{"compound": "ThOs2Ge2", "space_group": "I4/mmm", "method": "DFT-r2SCAN", "volume [Å³/atom]": 18}
{"compound": "CsPdH3", "space_group": "P63/mmc", "method": "DFT-r2SCAN", "volume [Å³/atom]": 18}
{"compound": "RbNa2Pu2O7", "space_group": "Cmcm", "method": "DFT-r2SCAN", "volume [Å³/atom]": 15}
{"compound": "monoclinic NaTl(SO4)2", "space_group": "C2/m", "method": "DFT-r2SCAN", "volume [Å³/atom]": 14}
{"compound": "monoclinic BeMoF5", "space_group": "C2/c", "method": "r2SCAN+U", "volume [Å³/atom]": 13}
{"compound": "Y12Co6Ag", "space_group": "Im-3", "method": "DFT-r2SCAN", "volume [Å³/atom]": 24}
{"compound": "monoclinic Na2CaNpBr8", "space_group": "P2/m", "method": "r2SCAN+U", "volume [Å³/atom]": 33}
{"compound": "monoclinic Tl3NpGe2Se6", "space_group": "C2/m", "method": "r2SCAN+rVV10", "volume [Å³/atom]": 27}
{"compound": "monoclinic strontium monocarbide", "space_group": "C2/m", "method": "r2SCAN+rVV10", "volume [Å³/atom]": 28}
{"compound": "hexagonal Yb3AuIn3Ge2", "space_group": "P-62m", "method": "DFT-r2SCAN", "volume [Å³/atom]": 23, "experimental value": "volume 22.77 Å³/atom (293 K, diffraction)"}
{"compound": "C15H15N3S", "space_group": "P-1", "method": "r2SCAN+rVV10", "volume [Å³/atom]": 9}
{"compound": "Zr3ZnN", "space_group": "Pm-3m", "method": "DFT-r2SCAN", "volume [Å³/atom]": 17}
{"compound": "CoGe2", "space_group": "Fm-3m", "method": "DFT-r2SCAN", "volume [Å³/atom]": 15}
{"compound": "monoclinic C10H16Br4Se", "space_group": "C2/c", "method": "r2SCAN+rVV10", "volume [Å³/atom]": 11}
{"compound": "tetragonal Sr2MnPd3Sb4", "space_group": "P-4m2", "method": "DFT-r2SCAN", "volume [Å³/atom]": 24}
{"compound": "CsAu", "space_group": "Cmcm", "method": "DFT-r2SCAN", "volume [Å³/atom]": 40, "experimental value": "CsAu (Pm-3m): volume 38.60 Å³/atom (293 K, diffraction)"}
{"compound": "Mg2MoRh3", "space_group": "P4/mmm", "method": "DFT-r2SCAN", "volume [Å³/atom]": 15}
{"compound": "HfCrB4", "space_group": "Pbam", "method": "DFT-r2SCAN", "volume [Å³/atom]": 9}
{"compound": "hexagonal K6TcP4", "space_group": "P63mc", "method": "r2SCAN+rVV10", "volume [Å³/atom]": 31}
{"compound": "trigonal Sr2AuIn6", "space_group": "P-3m1", "method": "DFT-r2SCAN", "volume [Å³/atom]": 27}
{"compound": "NaCdInF6", "space_group": "P42nm", "method": "DFT-r2SCAN", "volume [Å³/atom]": 15}
{"compound": "monoclinic Cu3TeS2", "space_group": "C2/m", "method": "DFT-r2SCAN", "volume [Å³/atom]": 19}
{"compound": "triclinic Mo2Ni5Ir2", "space_group": "P-1", "method": "DFT-r2SCAN", "volume [Å³/atom]": 12}
{"compound": "Cs3U2O6(PO4)", "space_group": "C2/c", "method": "DFT-r2SCAN", "volume [Å³/atom]": 20}
{"compound": "orthorhombic Sr4Rh", "space_group": "Cmmm", "method": "r2SCAN+rVV10", "volume [Å³/atom]": 44}
{"compound": "AsPoBr", "space_group": "P3m1", "method": "r2SCAN+rVV10", "volume [Å³/atom]": 29}
{"compound": "monoclinic C10H4Cl6N2", "space_group": "C2/c", "method": "r2SCAN+rVV10", "volume [Å³/atom]": 14, "experimental value": "volume 14.72 Å³/atom (100 K, diffraction)"}
{"compound": "tetragonal Ir4PtIn5", "space_group": "P4/mmm", "method": "DFT-r2SCAN", "volume [Å³/atom]": 17}
{"compound": "tetragonal Tm2Au2Sn", "space_group": "P42/mnm", "method": "DFT-r2SCAN", "volume [Å³/atom]": 22}
{"compound": "Y2NbCo2", "space_group": "Immm", "method": "DFT-r2SCAN", "volume [Å³/atom]": 19}
{"compound": "Ca2Ir2GaAl3", "space_group": "Cm", "method": "DFT-r2SCAN", "volume [Å³/atom]": 20}
{"compound": "monoclinic K6Cu2O5", "space_group": "C2/m", "method": "DFT-r2SCAN", "volume [Å³/atom]": 19}